DFT results

Ir₃FeMn₄ (No. 139) | HSE06 (remark: doubtful) | ΔE_f -0.23 eV per atom
Ag₆SbNbS₈ (No. 115) | r2SCAN | ΔE_f -0.30 eV per atom
ZrPr₂O₂ (No. 139) | r2SCAN (remark: doubtful: it relaxed to a cell whose proportions differ from the given one's by over 8%) | ΔE_f -2.14 eV per atom
CdAu₂GeSe₂Te₂ (No. 42) | LDA (remark: doubtful: it includes the strain energy of another functional's geometry) | ΔE_f 0.08 eV per atom
NbCu₃Te₄ (No. 121) | PBEsol | ΔE_f -0.01 eV per atom
AgRh₇ (No. 225) | RPA@r2SCAN | ΔE_f 0.15 eV per atom
Pb2GeO4 (Pnma) | SCAN+rVV10 (remark: doubtful: it includes the strain energy of another functional's geometry) | ΔE_f -1.52 eV per atom
YSeCl (No. 59) | LDA | ΔE_f -2.19 eV per atom
ZrSrPI (No. 160) | LDA (remark: doubtful: it includes the strain energy of another functional's geometry) | ΔE_f -1.23 eV per atom
SnMgNa₂Cl₆ (No. 146) | PET-OMat-S (machine-learned potential) | ΔE_f -1.74 eV per atom
Ga₃Al₃Cd₂Fe (No. 189) | LDA (remark: doubtful: it includes the strain energy of another functional's geometry) | ΔE_f -0.02 eV per atom
ordered LaMg₃Si₀.₅Ge₀.₅ (No. 38) | r2SCAN+SOC (remark: doubtful: it includes the strain energy of another functional's geometry) | ΔE_f -0.36 eV per atom
Ca2PdAu3Al2 (P3m1) | optB88-vdW (remark: doubtful: it includes the strain energy of another functional's geometry) | ΔE_f -0.76 eV per atom
Ca₃Sc₃Ge₂TaO₁₄ (No. 150) | TPSS (remark: doubtful: it includes the strain energy of another functional's geometry) | ΔE_f -2.88 eV per atom
SnCdCu₂Te₄ (No. 1) | r2SCAN+SOC (remark: doubtful: it includes the strain energy of another functional's geometry) | ΔE_f -0.21 eV per atom
Ge₃S₅Te (No. 156) | r2SCAN+rVV10 | ΔE_f -0.25 eV per atom
ordered Ba₀.₅Sr₀.₅AuSCl (No. 99) | PET-MAD-S 1.6 (machine-learned potential) | ΔE_f -1.51 eV per atom
Hg7STe6 (I-4m2) | PBEsol | ΔE_f -0.14 eV per atom
Ti5Cu4Pt (P4/mmm) | PET-OMat-S (machine-learned potential) | ΔE_f -0.22 eV per atom
rubidium tetrachloroaurate (No. 15) | LDA (remark: doubtful: it includes the strain energy of another functional's geometry) | ΔE_f -1.10 eV per atom [measured: formation enthalpy -614 kJ/mol (isoperibol solution calorimetry)]
Co₅Ru₃ (No. 25) | MACE-MPA-0 (machine-learned potential) | ΔE_f 0.12 eV per atom
Al₇MgCaSr (No. 115) | PBEsol | ΔE_f -0.19 eV per atom
ordered GaP₀.₂As₀.₆Sb₀.₂ (No. 44) | PBEsol | ΔE_f -0.27 eV per atom
Pb₂CaO₅ (No. 15) | HSE06 | ΔE_f -1.32 eV per atom
V5W3Pd4 (I4mm), I4mm order with 67% unlike pairs | HSE06 (remark: doubtful: it includes the strain energy of another functional's geometry) | ΔE_f -0.14 eV per atom
NiInCu₂F₈ (No. 65) | r2SCAN+rVV10 (remark: doubtful: it includes the strain energy of another functional's geometry) | ΔE_f -2.16 eV per atom
MnHf₃Sc₃TeSe (No. 174), spins ferromagnetic | WC (remark: doubtful: it includes the strain energy of another functional's geometry) | ΔE_f -0.66 eV per atom
ordered RhIn₀.₂Al₀.₈ (No. 123) | r2SCAN+SOC | ΔE_f -1.03 eV per atom
Mg₆O₅Se (No. 12) | r2SCAN | ΔE_f -2.52 eV per atom
MoHf₂Se₂Te₄ (No. 156) | rev-vdW-DF2 | ΔE_f -0.54 eV per atom
HfNi (No. 157) | r2SCAN | ΔE_f -0.42 eV per atom [measured: HfNi (Cmcm): formation enthalpy -96.7 kJ/mol, or -0.501 eV per atom (by direct synthesis calorimetry)]
YSc2AlC (P4/mmm) | HSE06 | ΔE_f -0.66 eV per atom